DFT results

- Sr5MgO6 [C2/m]: DFT (PBEsol) average volume per atom 15.6 Å³/atom
- Al2TeSe4 [I4/m, #87], +2% biaxial strain parallel to (001): PET-MAD-S 1.6 (machine-learned potential) average volume per atom 27.9 Å³/atom
- ZrTiNSe [R3m]: PET-OMat-S (machine-learned potential) average volume per atom 14.7 Å³/atom
- BiTi3 [Pm-3n, #223]: WC average volume per atom 18.2 Å³/atom
- MgHg2Te3 [Imm2], at 6 GPa: HSE06 hybrid DFT average volume per atom 31.0 Å³/atom
- indium sulfide (In2S3) [R-3, #148]: r2SCAN+rVV10 average volume per atom 22.8 Å³/atom [measured: In2S3 (R-3c): volume = 21.83 Å³/atom (diffraction)]
- ordered Mg0.25Zn0.75Se0.75Te0.25 [Cm, #8]: MACE-MPA-0 (machine-learned potential) average volume per atom 26.1 Å³/atom
- Zn6PtCu3Mg2 [Imm2, #44]: r2SCAN+SOC average volume per atom 15.1 Å³/atom